Relaxed structures from a DFT study of Gd on La's site in La2O3 (P-3m1)

They can include metastable forms and reference structures, such as a clean host or a free molecule. Learned potentials proposed many of the starting structures, and made any amorphous part.

A periodic cell (GdLa23O36, charge -1, atomic moments summing to 0.5 μB), relaxed in r2SCAN:
60
Lattice="7.8705 0 -6.1266 -3.9353 6.8161 -6.1266 3.9353 6.8161 6.1266" pbc="T T T"
O 1.898 5.665 -8.281
O 6.004 5.677 -8.301
O 3.93 9.178 -8.33
La 3.965 4.618 -7.698
La 2.024 7.952 -7.682
La 5.843 7.956 -7.683
O 5.92 3.428 -6.172
O 3.958 6.848 -6.153
O 5.885 10.215 -6.163
O 7.862 0.174 -6.073
O 1.959 3.415 -6.112
O -0.002 6.862 -6.101
La 3.927 2.311 -4.644
La 1.962 5.697 -4.641
La 5.949 5.653 -4.639
La -1.995 5.767 -4.587
La 0.03 9.107 -4.641
La 3.965 9.115 -4.628
La 7.891 9.062 -4.64
La 5.96 12.571 -4.575
Gd 7.866 2.201 -4.497
O 5.898 1.242 -3.995
O 7.906 4.458 -4.011
O -0.001 4.564 -3.993
O 3.949 4.575 -3.982
O 5.92 7.941 -3.98
O 1.994 7.974 -3.976
O -1.958 8.076 -3.998
O 7.889 11.31 -4.028
O 3.947 11.392 -3.956
O 0.021 2.295 -2.205
O 3.961 2.291 -2.185
O 1.988 5.694 -2.205
O 5.946 5.693 -2.206
O 0.004 9.083 -2.174
O 3.956 9.094 -2.183
O 7.881 9.117 -2.187
O 9.86 5.708 -2.15
O 1.947 12.519 -2.13
La 1.982 1.186 -1.486
La 0.044 4.53 -1.492
La 3.957 4.559 -1.531
La 7.898 4.571 -1.502
La 1.979 7.958 -1.527
La 5.933 7.965 -1.532
La 9.87 8.011 -1.486
La 0 11.334 -1.507
La 3.911 11.363 -1.498
O 2.039 3.436 -0.081
O 1.963 10.178 -0.053
O 5.938 3.457 0.003
O 0.061 6.783 0.042
O 3.964 6.808 -0.016
O 7.858 6.869 -0.005
La 1.975 5.672 1.521
La 5.918 5.706 1.525
La 3.944 9.111 1.501
O 3.955 4.553 2.188
O 1.989 7.951 2.172
O 5.91 7.972 2.175

A periodic cell (GdLa23O36, charge +2), relaxed in HSE06 with forces of up to 0.38 eV/Å left:
60
Lattice="7.8705 0 -6.1266 -3.9353 6.8161 -6.1266 3.9353 6.8161 6.1266" pbc="T T T"
O 1.908 5.737 -8.378
O 5.892 5.686 -8.353
O 3.901 9.076 -8.418
La 3.909 4.591 -7.689
La 5.857 7.922 -7.651
La 2.036 7.938 -7.479
O 5.868 3.576 -6.189
O 3.91 6.848 -6.185
O 1.939 10.127 -6.154
O 2.064 3.444 -6.052
O 7.851 6.801 -6.123
O 0.073 6.896 -6.129
O 5.792 10.215 -6.081
O 7.304 0.448 -5.687
La 3.924 2.34 -4.759
O 6.306 1.025 -4.736
Gd 8.119 2.435 -4.56
La 1.985 5.639 -4.551
La -1.934 5.653 -4.579
La 5.94 5.665 -4.627
La 0.03 9.049 -4.58
La 7.856 9.064 -4.611
La 5.758 12.302 -4.624
La 3.915 9.059 -4.525
O -0.02 4.543 -3.951
O 3.956 4.538 -3.957
O 7.948 4.574 -3.956
O -1.978 7.946 -3.981
O 7.85 11.373 -4.047
O 1.984 7.906 -3.89
O 5.89 7.94 -3.941
O 3.794 11.321 -3.857
O 4.126 2.196 -2.373
O 0.028 2.238 -2.154
O 5.91 5.651 -2.183
O 7.834 9.116 -2.158
O 1.994 5.614 -2.115
O 9.893 5.72 -2.078
O -0.022 9.045 -2.133
O 3.94 9.085 -2.079
O 1.855 12.602 -1.977
La 2.122 1.254 -1.601
La -0.03 4.534 -1.487
La 4.003 4.502 -1.548
La 7.875 4.539 -1.525
La 1.966 7.902 -1.474
La 5.893 7.915 -1.519
La 9.799 8.029 -1.52
La -0.013 11.246 -1.528
La 3.875 11.383 -1.47
O 1.964 3.282 0.049
O 7.753 6.728 0.035
O 1.969 10.232 -0.007
O 3.964 6.758 0.065
La 5.857 5.728 1.536
La 3.939 9.086 1.529
La 2.027 5.718 1.554
O 5.946 8.005 2.15
O 3.944 4.506 2.227
O 1.962 7.973 2.171

A periodic cell (GdLa23O36, charge +1, net moment 1 μB), relaxed in HSE06 with forces of up to 0.14 eV/Å left:
60
Lattice="7.8705 0 -6.1266 -3.9353 6.8161 -6.1266 3.9353 6.8161 6.1266" pbc="T T T"
O 1.92 5.765 -8.368
O 3.874 9.057 -8.395
O 5.887 5.717 -8.341
La 3.922 4.57 -7.663
La 5.859 7.953 -7.635
La 2.006 7.947 -7.499
O 5.835 3.632 -6.244
O 3.901 6.862 -6.154
O 7.886 0.126 -6.068
O 2.037 3.459 -6.086
O 7.861 6.806 -6.097
O 0.045 6.863 -6.101
O 1.959 10.159 -6.142
O 5.795 10.226 -6.113
O 6.125 1.108 -4.686
La 3.946 2.306 -4.692
Gd 8.033 2.335 -4.562
La -1.956 5.677 -4.584
La 1.973 5.651 -4.557
La 5.927 5.668 -4.623
La 0.007 9.062 -4.572
La 7.874 9.061 -4.586
La 5.825 12.4 -4.624
La 3.929 9.079 -4.537
O 7.91 4.519 -3.969
O 7.846 11.358 -4.004
O -0.014 4.547 -3.939
O 3.946 4.533 -3.945
O 1.975 7.93 -3.897
O 5.899 7.95 -3.936
O -1.975 7.967 -3.936
O 3.862 11.352 -3.885
O 4.063 2.217 -2.286
O -0.005 2.272 -2.154
O 5.895 5.654 -2.197
O 1.984 5.639 -2.119
O 9.85 5.707 -2.09
O -0.014 9.07 -2.125
O 3.937 9.095 -2.097
O 7.874 9.085 -2.137
O 1.905 12.555 -2.065
La 2.036 1.224 -1.551
La 3.974 4.521 -1.53
La 7.849 4.535 -1.517
La -0.045 4.555 -1.482
La 1.972 7.922 -1.478
La 5.904 7.916 -1.503
La -0.012 11.298 -1.516
La 3.907 11.385 -1.481
La 9.839 7.997 -1.444
O 1.95 3.271 0.036
O 7.698 6.718 0.004
O 3.951 6.767 0.038
O 1.969 10.226 0.015
La 5.87 5.72 1.538
La 3.927 9.097 1.538
La 1.984 5.699 1.557
O 3.924 4.517 2.216
O 1.969 7.954 2.188
O 5.925 7.999 2.168

A periodic cell (GdLa23O36), relaxed in HSE06 with forces of up to 0.10 eV/Å left:
60
Lattice="7.8705 0 -6.1266 -3.9353 6.8161 -6.1266 3.9353 6.8161 6.1266" pbc="T T T"
O 1.96 5.701 -8.304
O 5.9 5.68 -8.298
O 3.935 9.086 -8.336
La 3.919 4.556 -7.653
La 5.882 7.947 -7.642
La 1.976 7.971 -7.642
O 7.856 0.067 -6.129
O 1.975 3.431 -6.142
O 5.971 3.385 -6.13
O -0.018 6.826 -6.102
O 3.936 6.834 -6.146
O 7.875 6.793 -6.1
O 1.987 10.212 -6.146
O 5.887 10.214 -6.146
La 3.955 2.268 -4.607
La -1.973 5.697 -4.605
La 1.961 5.672 -4.604
La 5.931 5.666 -4.608
La -0.025 9.071 -4.609
La 3.938 9.089 -4.597
La 7.879 9.086 -4.602
La 5.904 12.524 -4.611
Gd 7.868 2.269 -4.548
O 5.955 1.172 -3.964
O -0.008 4.547 -3.968
O 3.951 4.547 -3.968
O 7.881 4.478 -3.967
O 1.964 7.949 -3.955
O 5.909 7.948 -3.953
O -2.027 7.978 -3.966
O 3.937 11.365 -3.951
O 7.862 11.371 -3.967
O 0.001 2.272 -2.217
O 3.94 2.273 -2.174
O 1.976 5.668 -2.167
O 5.926 5.68 -2.175
O 9.838 5.678 -2.172
O -0.012 9.069 -2.175
O 3.935 9.087 -2.16
O 7.881 9.101 -2.165
O 1.956 12.498 -2.164
La 1.946 1.156 -1.497
La 0 4.515 -1.499
La 3.953 4.547 -1.525
La 7.885 4.525 -1.516
La 1.964 7.94 -1.519
La 5.918 7.958 -1.519
La 9.866 7.965 -1.495
La -0.004 11.342 -1.527
La 3.934 11.367 -1.517
O 1.922 3.366 -0.01
O 3.952 6.8 -0.015
O 7.888 6.827 0.028
O 1.946 10.221 -0.014
La 1.96 5.667 1.522
La 5.902 5.685 1.524
La 3.938 9.088 1.507
O 3.933 4.527 2.16
O 1.971 7.944 2.159
O 5.912 7.955 2.159

A periodic cell (GdLa23O36, charge -1, net moment 1 μB), relaxed in HSE06:
60
Lattice="7.8705 0 -6.1266 -3.9353 6.8161 -6.1266 3.9353 6.8161 6.1266" pbc="T T T"
O 1.972 5.675 -8.357
O 3.943 9.067 -8.367
O 5.919 5.665 -8.316
La 3.937 4.565 -7.672
La 1.996 7.95 -7.684
La 5.891 7.945 -7.661
O 6.006 3.333 -6.165
O 3.91 6.845 -6.216
O 1.958 10.161 -6.15
O 5.895 10.183 -6.186
O 1.996 3.451 -6.145
O -0.005 6.801 -6.135
La 3.987 2.26 -4.658
La 3.924 9.079 -4.652
La 5.923 12.481 -4.663
Gd 7.882 2.197 -4.595
La -1.954 5.669 -4.63
La 1.988 5.65 -4.631
La 6.014 5.655 -4.598
La -0.007 9.047 -4.637
La 7.886 8.997 -4.596
O 5.963 1.126 -4.008
O 7.923 4.378 -4.03
O 0.013 4.534 -3.986
O 3.971 4.528 -4.012
O -1.997 7.944 -3.979
O 1.975 7.922 -3.967
O 5.846 7.95 -4.007
O 3.945 11.348 -3.999
O 7.883 11.341 -4.011
O 0.027 2.242 -2.255
O 3.957 2.239 -2.233
O 1.979 5.64 -2.19
O 5.87 5.591 -2.182
O 9.952 5.621 -2.176
O 0.018 9.036 -2.196
O 3.965 9.065 -2.189
O 7.886 9.153 -2.174
O 1.98 12.472 -2.217
La 7.92 4.561 -1.595
La 5.974 7.881 -1.594
La 9.841 7.922 -1.577
La 3.95 11.336 -1.56
La 1.964 1.126 -1.544
La 0.007 4.473 -1.519
La 3.931 4.498 -1.538
La 2.006 7.912 -1.537
La 0.053 11.293 -1.539
O 1.954 3.298 -0.087
O 2.007 10.216 -0.077
O 0.039 0.052 -0.007
O 0.023 6.776 -0.005
O 3.97 6.771 -0.046
O 7.916 6.789 -0.033
La 1.94 5.684 1.533
La 5.898 5.66 1.472
La 3.991 9.083 1.452
O 3.948 4.495 2.127
O 5.946 7.93 2.101
O 2.059 7.974 2.102

A periodic cell (GdLa23O36, charge -2), relaxed in HSE06:
60
Lattice="7.8705 0 -6.1266 -3.9353 6.8161 -6.1266 3.9353 6.8161 6.1266" pbc="T T T"
O 1.946 5.712 -8.353
O 3.922 9.095 -8.358
O 5.902 5.701 -8.273
La 1.979 7.984 -7.673
La 3.915 4.617 -7.638
La 5.866 7.984 -7.622
O 3.852 6.906 -6.216
O 5.875 10.216 -6.161
O 5.981 3.36 -6.149
O 1.974 3.533 -6.098
O -0.025 6.821 -6.104
O 7.867 6.817 -6.098
O -3.874 6.859 -6.092
O 1.895 10.162 -6.108
La 5.915 12.499 -4.657
Gd 7.876 2.2 -4.585
La 3.976 2.302 -4.649
La -1.973 5.689 -4.596
La 1.963 5.677 -4.594
La -0.028 9.07 -4.604
La 3.88 9.118 -4.64
La 6.041 5.7 -4.541
La 7.851 8.976 -4.545
O 5.945 1.15 -4.005
O 7.918 4.357 -4.04
O 3.943 4.56 -3.981
O 5.768 7.992 -4.006
O 3.92 11.384 -3.994
O 7.87 11.371 -3.978
O -0.006 4.567 -3.938
O 1.949 7.944 -3.922
O -2.009 7.962 -3.936
O 0.009 2.26 -2.239
O 3.931 2.254 -2.224
O 0.006 9.056 -2.157
O 3.943 9.101 -2.169
O 1.967 12.498 -2.214
O 5.804 5.574 -2.13
O 9.993 5.634 -2.134
O 1.948 5.663 -2.138
O 7.848 9.235 -2.125
La 7.915 4.638 -1.606
La 5.99 7.873 -1.599
La 9.771 7.933 -1.591
La 1.937 1.146 -1.531
La -0.026 4.478 -1.477
La 3.894 4.507 -1.504
La 2.001 7.939 -1.497
La 0.056 11.309 -1.501
La 3.937 11.363 -1.547
O 1.906 3.258 -0.07
O 2.035 10.266 -0.068
O 3.948 6.799 -0.02
O 7.901 6.816 -0.022
La 5.861 5.686 1.479
La 3.992 9.125 1.461
La 1.885 5.744 1.584
O 2.078 8.039 2.097
O 5.938 7.956 2.103
O 3.928 4.512 2.151

A periodic cell (GdLa23O36, charge +1, net moment 1 μB), relaxed in HSE06 with forces of up to 0.11 eV/Å left:
60
Lattice="7.8705 0 -6.1266 -3.9353 6.8161 -6.1266 3.9353 6.8161 6.1266" pbc="T T T"
O 5.918 5.65 -8.307
O 1.928 5.698 -8.311
O 3.948 9.133 -8.341
La 3.9 4.588 -7.664
La 5.849 7.917 -7.663
La 2.011 7.978 -7.654
O 3.935 6.844 -6.2
O 1.987 10.212 -6.15
O 7.888 0.101 -6.091
O 1.984 3.433 -6.146
O 6.026 3.381 -6.097
O -0.02 6.811 -6.099
O 7.878 6.799 -6.098
O 5.885 10.208 -6.143
La 3.984 2.274 -4.624
La -1.915 5.617 -4.586
La 1.981 5.659 -4.602
La 5.95 5.694 -4.608
La -0.044 9.03 -4.648
La 3.912 9.082 -4.597
La 7.853 9.093 -4.632
La 5.837 12.499 -4.588
Gd 7.866 2.383 -4.519
O 6.009 1.162 -4.003
O 0.021 4.507 -3.955
O 3.978 4.554 -3.979
O -2.109 7.923 -4.046
O 1.953 7.934 -3.962
O 7.844 11.403 -3.997
O 7.91 4.543 -3.923
O 5.893 7.962 -3.949
O 3.902 11.361 -3.935
O 0.014 2.222 -2.192
O 3.976 2.28 -2.191
O 1.992 5.654 -2.163
O 5.93 5.698 -2.164
O -0.048 9.015 -2.217
O 7.864 9.132 -2.175
O 9.913 5.723 -2.1
O 3.915 9.081 -2.148
O 1.906 12.51 -2.13
La 2.023 1.177 -1.53
La 0.024 4.493 -1.478
La 3.98 4.556 -1.527
La 7.9 4.568 -1.485
La 1.951 7.916 -1.524
La 5.899 7.971 -1.513
La 9.799 8.025 -1.528
La -0.002 11.238 -1.55
La 3.905 11.358 -1.5
O 1.898 3.36 0.005
O 3.944 6.792 0.036
O 7.896 6.837 0.016
O 1.923 10.212 -0.022
La 1.984 5.694 1.537
La 5.872 5.682 1.533
La 3.953 9.051 1.518
O 3.924 4.484 2.164
O 1.947 7.966 2.171
O 5.946 7.958 2.16

A periodic cell (GdLa23O36, charge +2), relaxed in DD-RSH-CAM with forces of up to 0.23 eV/Å left:
60
Lattice="7.8705 0 -6.1266 -3.9353 6.8161 -6.1266 3.9353 6.8161 6.1266" pbc="T T T"
O 1.903 5.734 -8.378
O 3.9 9.076 -8.418
O 5.894 5.682 -8.35
La 3.906 4.586 -7.693
La 5.858 7.918 -7.654
La 2.026 7.938 -7.471
O 5.861 3.583 -6.19
O 3.905 6.852 -6.191
O 1.935 10.119 -6.155
O 7.852 6.805 -6.124
O 0.075 6.894 -6.128
O 5.793 10.232 -6.08
O 2.075 3.446 -6.042
O 7.277 0.463 -5.677
La 3.915 2.354 -4.76
O 6.294 1.035 -4.744
Gd 8.124 2.434 -4.56
La -1.924 5.639 -4.565
La 5.946 5.663 -4.627
La 0.027 9.042 -4.583
La 7.852 9.064 -4.608
La 5.758 12.305 -4.617
La 1.988 5.642 -4.544
La 3.916 9.054 -4.521
O 3.958 4.546 -3.953
O 7.952 4.57 -3.955
O -1.983 7.935 -3.979
O 7.851 11.375 -4.045
O -0.015 4.541 -3.94
O 1.984 7.907 -3.884
O 5.891 7.939 -3.939
O 3.795 11.319 -3.854
O 4.118 2.204 -2.376
O 0.027 2.237 -2.153
O 5.912 5.651 -2.189
O 7.837 9.112 -2.161
O 1.996 5.615 -2.114
O 9.898 5.718 -2.086
O -0.022 9.043 -2.14
O 3.942 9.082 -2.082
O 1.863 12.601 -1.985
La 2.127 1.257 -1.604
La 4.007 4.506 -1.553
La -0.026 4.534 -1.486
La 7.876 4.545 -1.529
La 1.966 7.901 -1.475
La 5.898 7.911 -1.521
La 9.801 8.027 -1.525
La -0.004 11.24 -1.548
La 3.873 11.378 -1.471
O 7.748 6.722 0.034
O 1.969 10.234 -0.005
O 1.962 3.266 0.05
O 3.965 6.759 0.067
La 5.858 5.733 1.535
La 3.937 9.088 1.534
La 2.03 5.72 1.554
O 3.945 4.503 2.22
O 1.96 7.973 2.171
O 5.943 8.007 2.152

A periodic cell (GdLa23O36, charge +1, net moment 1 μB), relaxed in DD-RSH-CAM:
60
Lattice="7.8705 0 -6.1266 -3.9353 6.8161 -6.1266 3.9353 6.8161 6.1266" pbc="T T T"
O 1.92 5.765 -8.361
O 3.874 9.059 -8.398
O 5.895 5.713 -8.339
La 3.925 4.572 -7.661
La 5.852 7.948 -7.641
La 2.007 7.949 -7.499
O 5.841 3.631 -6.235
O 3.901 6.865 -6.156
O 2.036 3.466 -6.092
O 7.862 6.804 -6.095
O 0.044 6.869 -6.099
O 1.957 10.158 -6.14
O 5.802 10.234 -6.116
O 6.12 1.115 -4.68
La 3.964 2.306 -4.684
Gd 8.013 2.343 -4.555
La 1.977 5.65 -4.55
La -1.942 5.666 -4.571
La 5.927 5.668 -4.616
La -0.002 9.057 -4.569
La 7.873 9.068 -4.581
La 5.817 12.415 -4.606
La 3.929 9.085 -4.53
O 7.91 4.517 -3.967
O 7.847 11.368 -3.999
O -0.008 4.538 -3.934
O 3.948 4.535 -3.944
O 1.975 7.93 -3.899
O -2 7.963 -3.943
O 5.9 7.953 -3.935
O 3.859 11.357 -3.878
O 4.064 2.224 -2.285
O -0.009 2.262 -2.153
O 5.894 5.656 -2.198
O 1.985 5.64 -2.119
O 9.851 5.714 -2.096
O -0.021 9.06 -2.133
O 3.937 9.094 -2.099
O 7.874 9.09 -2.139
O 1.901 12.556 -2.057
La 2.05 1.231 -1.564
La -0.042 4.547 -1.484
La 3.976 4.523 -1.536
La 7.851 4.538 -1.518
La 1.969 7.923 -1.485
La 5.908 7.918 -1.506
La 9.829 8.003 -1.456
La -0.016 11.286 -1.531
La 3.909 11.383 -1.482
O 0.042 0.09 0.021
O 1.939 3.263 0.034
O 7.693 6.713 -0.002
O 3.953 6.769 0.042
O 1.967 10.226 0.017
La 5.87 5.723 1.544
La 3.929 9.09 1.542
La 1.983 5.704 1.561
O 3.919 4.516 2.212
O 1.967 7.957 2.19
O 5.932 8.002 2.168

A periodic cell (GdLa23O36), relaxed in DD-RSH-CAM with forces of up to 0.14 eV/Å left:
60
Lattice="7.8705 0 -6.1266 -3.9353 6.8161 -6.1266 3.9353 6.8161 6.1266" pbc="T T T"
O 1.958 5.703 -8.306
O 5.899 5.68 -8.299
O 3.935 9.086 -8.338
La 3.916 4.557 -7.659
La 5.881 7.946 -7.647
La 1.976 7.972 -7.647
O 7.856 0.061 -6.13
O 1.974 3.432 -6.142
O 5.966 3.388 -6.132
O -0.019 6.826 -6.101
O 3.935 6.834 -6.146
O 7.876 6.793 -6.099
O 1.988 10.212 -6.146
O 5.887 10.213 -6.146
La 3.954 2.268 -4.602
Gd 7.868 2.269 -4.551
La -1.973 5.695 -4.599
La 1.961 5.671 -4.599
La 5.93 5.667 -4.603
La -0.024 9.071 -4.604
La 3.938 9.09 -4.593
La 7.88 9.086 -4.596
La 5.903 12.523 -4.607
O 5.951 1.17 -3.961
O -0.008 4.546 -3.965
O 3.951 4.548 -3.967
O 7.881 4.483 -3.964
O 1.965 7.948 -3.953
O 5.909 7.949 -3.951
O -2.024 7.975 -3.963
O 7.862 11.371 -3.965
O 3.936 11.365 -3.95
O 0.001 2.272 -2.217
O 3.94 2.273 -2.175
O 1.977 5.668 -2.168
O 5.928 5.681 -2.177
O 9.839 5.677 -2.173
O -0.012 9.067 -2.177
O 3.935 9.087 -2.162
O 7.881 9.101 -2.166
O 1.955 12.498 -2.165
La 1.946 1.157 -1.5
La 0 4.515 -1.503
La 3.955 4.549 -1.532
La 7.885 4.525 -1.52
La 1.964 7.939 -1.524
La 5.918 7.959 -1.524
La 9.866 7.965 -1.498
La -0.004 11.339 -1.533
La 3.933 11.367 -1.522
O 1.928 3.369 -0.011
O 3.953 6.801 -0.015
O 7.888 6.828 0.029
O 1.946 10.22 -0.014
La 1.961 5.669 1.527
La 5.901 5.685 1.529
La 3.938 9.089 1.514
O 3.933 4.527 2.161
O 1.972 7.945 2.163
O 5.911 7.955 2.162

A periodic cell (GdLa23O36, charge -1, net moment 1 μB), relaxed in DD-RSH-CAM with forces of up to 0.11 eV/Å left:
60
Lattice="7.8705 0 -6.1266 -3.9353 6.8161 -6.1266 3.9353 6.8161 6.1266" pbc="T T T"
O 1.971 5.675 -8.36
O 3.942 9.066 -8.367
O 5.917 5.666 -8.317
La 3.935 4.566 -7.678
La 5.89 7.946 -7.666
La 1.996 7.95 -7.69
O 6.004 3.334 -6.166
O 3.906 6.848 -6.219
O 5.895 10.182 -6.187
O 1.995 3.455 -6.144
O -0.006 6.801 -6.134
O 1.956 10.159 -6.149
La 3.986 2.261 -4.653
La 5.922 12.48 -4.659
Gd 7.882 2.197 -4.596
La -1.953 5.667 -4.624
La 1.987 5.651 -4.625
La 6.014 5.656 -4.593
La -0.006 9.046 -4.633
La 7.886 8.998 -4.591
La 3.923 9.079 -4.649
O 5.959 1.123 -4.005
O 7.923 4.383 -4.028
O 0.013 4.533 -3.982
O 3.97 4.528 -4.008
O -1.992 7.941 -3.975
O 1.976 7.922 -3.965
O 5.845 7.951 -4.008
O 3.944 11.347 -3.998
O 7.883 11.342 -4.008
O 0.028 2.242 -2.255
O 3.956 2.239 -2.235
O 1.98 5.64 -2.191
O 5.869 5.59 -2.182
O 9.955 5.62 -2.176
O 0.019 9.036 -2.198
O 3.964 9.066 -2.194
O 7.885 9.155 -2.175
O 1.98 12.471 -2.219
La 7.921 4.562 -1.6
La 5.974 7.881 -1.599
La 9.839 7.922 -1.581
La 3.95 11.336 -1.566
La 1.966 1.124 -1.549
La 0.005 4.474 -1.523
La 3.932 4.498 -1.543
La 2.007 7.912 -1.542
La 0.054 11.291 -1.545
O 1.958 3.296 -0.09
O 2.01 10.217 -0.079
O 0.041 0.049 -0.007
O 0.023 6.776 -0.002
O 3.97 6.772 -0.045
O 7.915 6.79 -0.034
La 1.942 5.685 1.538
La 5.897 5.661 1.477
La 3.991 9.083 1.459
O 3.949 4.494 2.13
O 5.946 7.93 2.103
O 2.06 7.975 2.103
